First-principles data

crystal & theory & lattice constant a [Å] & lattice constant b [Å] & lattice constant c [Å] & cell angle β [degrees] & lab value \\
\hline
alpha-AlLiSi2O6 & HSE06 hybrid DFT & 9.515 & 8.385 & 5.223 & 110.54 & a = 5.22, b = 8.395, c = 9.099 Å (monoclinic pyroxene (alpha-spodumene), single crystal, 294 K, I2/a setting, single-crystal X-ray diffraction, on the paper's own axes) \\